First-principles data

Q: What does PBEsol give for Ba$_{2}$Bi$_{2}$O$_{2}$Te$_{2}$S (No. 12)?
A: The transverse elastic wave velocity in the polycrystal is 1.822 km s⁻¹ and the Debye temperature from elastic constants is 200.3 K.

Q: What does r²SCAN+rVV10 give for InGaSe$_{2}$ (No. 8)?
A: The calculated bandgap is 1.19 eV.

Task: estimate the LDA result for TiWS$_{2}$Te$_{2}$ (No. 187).
Answer: maximum spin magnetic moment on a single atom 0.000 μB

Q: What does r2SCAN give for RaAuSF (P4/nmm)?
A: The calculated bandgap is 0.66 eV.

Task: estimate the AM05 result for Pt$_{4}$Pd$_{6}$LiCu (No. 139).
Answer: near-Fermi-level density of states (DOS, window half-width ≈ 0.4 eV) 1.317 states/eV per atom

Q: What does Hartree-Fock give for Cs$_{2}$NaMoF$_{6}$ (No. 225)?
A: The maximum spin magnetic moment on a single atom is 2.155 μB.

Q: What does TPSSh give for CoP$_{2}$O$_{6}$ (No. 162) (remark: not the ground state)?
A: The maximum spin magnetic moment on a single atom is 2.727 μB.

Q: What does HSE06 give for ZrScRh10 (C2/m)?
A: The near-Fermi-level density of states (DOS, window half-width ≈ 0.4 eV) is 0.760 states/eV per atom.

Task: estimate the PBEsol result for VCo3Al2 (P4/mmm) (on the lattice of ZrCo3Al2).
Answer: near-Fermi-level density of states (DOS, window half-width ≈ 0.2 eV) 0.831 states/eV per atom, spin polarisation in the vicinity of the Fermi level 43.84 % and maximum spin magnetic moment on a single atom 0.755 μB

Q: What does HSE06+D3(BJ) give for In$_{2}$Sb$_{2}$S$_{3}$Se$_{3}$ (No. 160) (at the lattice parameters of Bi$_{2}$Sb$_{2}$S$_{3}$Se$_{3}$)?
A: The softest optical mode frequency at q = 0 (negative if unstable) is 14.78 cm-1.

Task: estimate the PBEsol result for Nb$_{2}$MoCo (No. 123) (+1.2% strain applied along the [001] axis) (remark: without LO-TO splitting).
Answer: highest optical phonon frequency at Γ 239 cm-1

Task: estimate the HISS+SOC result for Pb$_{2}$HfTiO$_{6}$ (No. 44) (under 12 GPa pressure).
Answer: calculated direct gap E$_{g}$,dir 3.588 eV

Q: What does LDA (VWN) give for GdTeSe2O (P4/nmm)?
A: The net magnetic moment μ is 1.40 μB per atom.

Q: What does HSE06 give for Sc$_{2}$InAlN$_{4}$ (No. 166) (+2% [0001] uniaxial strain, lateral dimensions fixed)?
A: The calculated direct gap E$_{g}$,dir is 3.323 eV.

Q: What does MS0 give for HfAuIn (No. 216) (biaxially strained by +2% in the (001) plane, cell otherwise fixed)?
A: The calculated direct gap E$_{g}$,dir is 0.937 eV.

Task: estimate the HSE06 result for GaAl2P3 (P3m1) (at 2 GPa).
Answer: calculated bandgap 2.22 eV

Q: What does PBEsol give for Y$_{2}$CoCuC (No. 123)?
A: The V/N is 17.0 A^3/atom.

Q: What does DD-RSH-CAM+SOC give for MgZn$_{3}$S$_{3}$Se (No. 8)?
A: The calculated bandgap is 3.79 eV.

Q: What does OFR2 give for ZrPtCu2 (P4/mmm) (remark: doubtful)?
A: The Fermi velocity averaged over the Fermi surface is 2.726 10⁵ m/s.

Task: estimate the M11-L result for KBiS2 (P-3m1).
Answer: calculated direct gap E$_{g}$,dir 2.317 eV
In experiments on KBiS2 (alloy, Fm-3m), the band gap is 1.23 eV (diffuse reflectance).

Q: What does SevenNet-0 (machine-learned potential) give for CaO$_{3}$ (No. 41)?
A: The softest optical mode frequency at q = 0 (negative if unstable) is 119.3 cm-1.

Q: What does r²SCAN+D3(BJ) give for AlSCl (No. 12) (remark: without LO-TO splitting)?
A: The highest optical phonon frequency at Γ is 580 cm-1.

Task: estimate the GLLB-SC result for SrLi2SiTe4 (I-42m).
Answer: calculated bandgap 1.52 eV

Q: What does PBEsol give for PtZnAg$_{2}$ (No. 99)?
A: The bulk resistivity × MFP, directional mean is 10.34 10⁻¹⁶ Ω m², the ρλ figure of merit for basal-plane transport is 10.37 10⁻¹⁶ Ω m², the ρ × λ parallel to the c axis is 10.29 10⁻¹⁶ Ω m², the Poisson's ratio ν$_{H}$ in the Hill approximation is 0.355, the speed of sound (longitudinal, polycrystalline) is 4.024 km s⁻¹ and the transverse elastic wave velocity in the polycrystal is 1.906 km s⁻¹.

Task: estimate the vdW-DF-cx result for SrLaAsS (R3m).
Answer: bulk modulus 59 GPa

Q: What does PBEsol give for CoO (No. 131)?
A: The theoretical density is 6.776 g/cm³, the average nearest-neighbour interatomic distance is 1.854 Å, the lattice parameter a is 2.672 Å, the lattice constant c is 5.144 Å and the average nearest-neighbor distance at the 4-coordinate Co site is 1.854 Å.
As measured, CoO (rock salt, Fm-3m) has a density of 6.44 g/cm³ (303 K, X-ray density).

Task: estimate the PBEsol+DMFT result for WCrO4 (Immm).
Answer: largest persistent d-electron local moment in the paramagnet 2.895 μB and maximum short-time (τ = 0) d-shell moment 3.063 μB

Task: estimate the AK13 result for ScCu$_{3}$In$_{2}$O$_{6}$ (No. 164).
Answer: CBM effective mass 0.58 mₑ

Task: estimate the PBEsol result for K2PbHgCl6 (R3).
Answer: hole effective mass m$_{h}$* harmonically averaged over directions 0.710 mₑ, shear modulus (VRH average) 6.12 GPa, Hill Young's modulus E$_{H}$ 17.05 GPa, c$_{11}$ 39.99 GPa, c$_{12}$ 27.63 GPa and c$_{13}$ 22.18 GPa

Q: What does MACE-MPA-0 (machine-learned potential) give for La2Co4AsP3 (Amm2)?
A: The V/N is 16.3 A^3/atom.

Q: What does vdW-DF3-opt1 give for Ag2MoWTa4 (Amm2, no. 38) (cell parameters taken from Ta4WMoRu2)?
A: The near-Fermi-level density of states (DOS, window half-width ≈ 0.2 eV) is 0.746 states/eV per atom.

Task: estimate the BLYP result for Ga$_{2}$Al$_{2}$AsBi$_{3}$ (No. 156) (at the lattice parameters of Ga$_{2}$Al$_{2}$AsSb$_{3}$).
Answer: near-Fermi-level density of states (DOS, window half-width ≈ 0.2 eV) 0.088 states/eV per atom